Simulation summary

Calculations on double perovskite barium magnesium tungstate (space group Fm-3m) with MS2 (remark: without LO-TO splitting) yield a maximum zone-center phonon frequency (no LO-TO splitting) of 812 cm^-1. When it is measured, the highest zone-centre phonon is 807 cm⁻¹ (300 K, Raman spectroscopy).

With AM05, we obtain for Bi2Ge3O9 (space group P63/m) a volume of 15.3 Å³ per atom. As measured, Bi2Ge3O9 (P63/m) has a volume of 14.86 Å³/atom (diffraction).

Calculations on beta-magnesium silicide with PBE+D3 yield a computed energy band gap of 0.16 eV. Measurements on it find a band gap of 0.77 eV (antifluorite, 0 K, indirect).

Calculations on RbClO3 (space group R3m) with r2SCAN0 yield a computed energy band gap of 8.16 eV.